## wolframite-type GaTaO4
Boltzmann equation in r2SCAN+U results
proportion of κ_lat due to intermode phonon tunnelling at room temperature (Boltzmann transport, r²SCAN+U): 4.83 %
ratio of maximum to minimum directional lattice thermal conductivity at room temperature from the Boltzmann transport equation with r2SCAN+U: 1.72
r2SCAN+U BTE phonon thermal conductivity κ_ph in the direction of poorest heat conduction at room temperature: 6.91 W/mK
average phonon linewidth-to-frequency ratio at room temperature from the Boltzmann transport equation with r2SCAN+U: 1.85 %
orientation-averaged phonon thermal conductivity at room temperature from r²SCAN+U Boltzmann transport calculations: 9.56 W/mK
r2SCAN+U direction-averaged lattice thermal conductivity κ_L for 50 nm grains at room temperature: 5.3 W/mK

## SmPdSb2 (P4/nmm), (001) surface
r²SCAN results
surface energy: 0.78 J/m²

## hafnium tantalum carbide HfTa3C2 (P3m1)
r2SCAN, from the Fermi surface results
⟨ħω_p⟩: 3.46 eV

## tantalum indium carbide Ta4InC2 (Cmcm)
Eliashberg theory (on r2SCAN's linear response, with PBEsol's spin-orbit correction) results
intrinsic coherence length ξ_0 (r²SCAN, SOC-corrected where applicable): 187 nm
λ × mean-squared phonon energy from r2SCAN (SOC correction included, if any): 444 meV²
logarithmic average phonon frequency ω_log in r2SCAN, including any spin-orbit correction: 15.6 meV

## Na-Pr-Pb compound NaPrPb (P6_3/mmc), (21-30) slab
r²SCAN results
surface energy: 0.71 J/m²

## GaSbO4 (Cmmm)
r2SCAN+U results
r2SCAN+U phonon thermal conductivity in the a direction at room temperature from Boltzmann transport theory: 36.69 W/mK
lattice thermal conductivity along the b axis at room temperature (BTE, r2SCAN+U): 18.95 W/mK
κ_ph ∥ c (300 K, BTE, r2SCAN with Hubbard U): 44.31 W/mK
largest principal value of the r2SCAN+U BTE lattice thermal conductivity tensor at room temperature: 44.31 W/mK
MFP above which phonons contribute half of κ_L at room temperature from the Boltzmann transport equation with r²SCAN+U: 62.5 nm
r2SCAN+U BTE mean phonon thermal conductivity at room temperature neglecting phonon-isotope scattering: 33.74 W/mK

## strontium rhodium arsenide SrRh3As2 (Imma)
r2SCAN, from the Fermi surface results
⟨ħω_p⟩: 2.47 eV

## Hf3MoZn2 (P-3m1), (11-21) surface
r²SCAN results
E_vac − E_F: 3.67 eV

## NaAlF4 (Cmcm)
r²SCAN results
magnetic moment: 0.00 μ_B/atom

## double perovskite Sr2CuIrO6
r²SCAN results
atomic volume: 12.3 Å^3/atom

## Zn5SeS4 (I-4), temperature: 300
Boltzmann equation in r2SCAN results
mean phonon thermal conductivity at room temperature calculated with the r2SCAN functional: 23.7 W/mK
lowest principal lattice thermal conductivity at room temperature from the phonon Boltzmann equation with r2SCAN force constants: 23.07 W/mK
lattice thermal conductivity anisotropy ratio κ_max/κ_min at room temperature (BTE, r2SCAN): 1.04
r2SCAN Boltzmann-equation mean phonon linewidth relative to frequency at room temperature: 1.56 %
fractional contribution of intermode tunnelling to κ_ph at room temperature from the phonon Boltzmann equation in r2SCAN: 0.80 %

## Ni3ZnB2 (C2/m), (201) surface, no spin
r²SCAN results
E_vac − E_F: 4.90 eV

## rhombohedral LaAlO3 (R-3c)
r2SCANh results
ion-clamped dielectric constant: 4.21
lowest zone-center optical phonon frequency: 41 cm-1
frequency of the highest optical mode at the Γ point (LO–TO splitting included): 778 cm-1
experiment: electronic permittivity 4.51 (perovskite, single crystal, FTIR reflectivity with factorized TO-LO fit)

## cubic K2SiH6 (Fm-3m)
r2SCAN+rVV10 results
highest zone-centre vibrational wavenumber excluding the longitudinal-optical (LO) shift: 1816 cm-1
position of the strongest Raman peak between 120 and 400 cm⁻¹: 137 cm-1
scattering efficiency S of the strongest band at Raman shifts from 120 to 400 cm⁻¹: 33.6 10⁻⁹ per cm and steradian
area of the dominant Raman band in the 120–400 cm⁻¹ window normalised to the whole-spectrum area: 4 %
total Raman scattering efficiency in the 120–400 cm⁻¹ range (excluding LO modes): 33.6 10⁻⁹ per cm and steradian
experiment: highest zone-centre phonon 1739 cm⁻¹ (powder, Raman)

## Zr4CN(100) (I4_1md)
r²SCAN results
surface energy: 2.14 J/m²

## SiSe (Cmc21)
HSE results
calculated band gap: 1.27 eV

## calcium titanium nitride CaTi3N4 (R-3m)
r²SCAN results
D_calc: 4.78 g/cm^3
energy relative to competing phases: 13 meV atom⁻¹
cohesive energy: 6.19 eV atom⁻¹
D(E_F): 0.26 per eV per atom

## HfGeTe4(010) (Cmc2_1)
r2SCAN+rVV10 results
valence band maximum below the vacuum level: 4.83 eV

## cubic Laves phase HfW2
r2SCAN+rVV10 results
Drude plasma frequency for E ∥ a: 4.71 eV
b-axis plasma frequency: 4.71 eV
c-axis plasma energy ħω_p: 4.71 eV
plasma frequency maximized over polarization directions: 4.71 eV

## Tm-Zn compound Tm2Zn17 (R-3m)
anisotropic Eliashberg theory in r2SCAN results
anisotropic Eliashberg T_c (r2SCAN): 0.0 K

## bismuth tantalum oxide BiTa7O19 (P-6c2)
r²SCAN results
bulk modulus B_0: 200 GPa

## Sr2Bi2O2S3 (C2/m)
HSE results
calculated band gap: 2.10 eV

## cadmium manganese telluride Cd3MnTe4 (I-42m), temperature: 300
r²SCAN results
remark: without scattering by spins
max. principal κ_L (300 K, BTE, r2SCAN): 4.99 W/mK
directionally averaged lattice thermal conductivity κ_l at room temperature for a monoisotopic composition (Peierls–Boltzmann equation, r2SCAN): 4.96 W/mK
aa component of the lattice thermal conductivity tensor at room temperature (BTE with r2SCAN force constants): 4.99 W/mK
component of the lattice thermal conductivity tensor along b at room temperature (DFT-r2SCAN, BTE): 4.99 W/mK
r2SCAN BTE lattice thermal conductivity along c at room temperature: 4.74 W/mK

## La-Hg-Bi compound LaHg2Bi (Fm-3m), gap: HSE06, wavelength: 248, period: 100, width: 30, height: 150
Meep, on PBEsol results
ER of the wire-grid polarizer (WGP) at 248 nm: 19.2 dB
transmission of the wire grid at 248 nm: 48 %

## ordered Hf1.5Ti0.5N (C2/m)
r²SCAN results
D_calc: 11.47 g/cm^3
energy relative to competing phases: 109 meV atom⁻¹
cohesive energy: 6.84 eV atom⁻¹
D(E_F): 0.46 per eV per atom

## Ag2MoO4 (Fd-3m)
HSE results
calculated band gap: 3.65 eV
experiment: optical gap 3.38 eV (the highest of five samples, the lowest being 3.30 eV, at an unstated temperature, by diffuse reflectance, on a powder)

## K2CuAs (Cmcm), (110) surface
r²SCAN results
surface energy: 0.39 J/m²

## NiIrSbO6 (P4_2nm)
Meep, on r2SCAN+U with the gap of HSE06 results
ER of the wire-grid polarizer (WGP) at 248 nm: 11.9 dB
transmission of the wire grid at 248 nm: 63 %

## TaNb2Mo2 (Cmcm)
r²SCAN results
elastic shear modulus: 60 GPa
E: 165 GPa

## SrMgCl4 (I41/a)
r²SCAN results
bulk modulus B_0: 35 GPa

## Na2Ca2Si5O13 (P-1)
DD-r2SCANH results
calculated band gap: 8.70 eV

## Ta2NiSe7 (C2/m)
r2SCAN+rVV10 results
elastic shear modulus: 24 GPa
E: 59 GPa